OFR2 gives CuFeSe2 (P-42m) a volume of 20 Å³ per atom. Experiment gives CuFeSe2 (P-42c) a volume of 21.12 Å³/atom (diffraction).